With DFT (LDA), we obtain for the (100) surface of tetragonal Cd2ZnSSe2 (space group I-4m2, tetragonal) (10.5 Å film) a calculated smallest valence-to-conduction band gap at the same k-point of 1.258 eV.
Calculations on the (001) surface of cristobalite-type germanium(IV) oxide (space group P4_12_12, tetragonal) (7.2 Å film) with HSE06@PBE yield a calculated smallest valence-to-conduction band gap at the same k-point of 4.155 eV. As measured, bulk GeO2 (rutile, P42/mnm) has a band gap of 4.68 eV (10 K, optical absorption).
Calculations on a sheet of In2Ga2SSe3 (space group Cm) (1 layer) with PBE0@PBE yield a calculated smallest valence-to-conduction band gap at the same k-point of 3.308 eV.
Calculations on the (0001) surface of trigonal diindium trioxide (In2O3) (space group P3_121, trigonal) (7.4 Å film) with DFT-PBE yield a calculated smallest valence-to-conduction band gap at the same k-point of 0.801 eV. Measurements on bulk In2O3 (bixbyite, Ia-3) find a band gap of 2.9 eV.
With PBE+D3(BJ), we obtain for a sheet of trigonal beryllium dichloride (BeCl2) (space group P-3m1, trigonal) (4 layers) a calculated smallest valence-to-conduction band gap at the same k-point of 6.255 eV.
Calculations on wurtzite ZnSe (space group P63mc) with LAK yield a calculated smallest valence-to-conduction band gap at the same k-point of 2.475 eV. Experiment gives it a band gap of 2.8 eV (wurtzite, 300 K, direct).
With HSE06@PBE, we obtain for a sheet of Hf2SSe3 (space group C2/m) (1 layer) a calculated smallest valence-to-conduction band gap at the same k-point of 1.492 eV. Measurements on bulk Hf2SSe3 (alloy, P-3m1) find a band gap of 1.35 eV (300 K, optical absorption edge).
With revTPSS, we obtain for a (110) film of barium monotelluride (BaTe) (about 10 Å thick, with Pb for the outermost Ba) a calculated smallest valence-to-conduction band gap at the same k-point of 0.978 eV.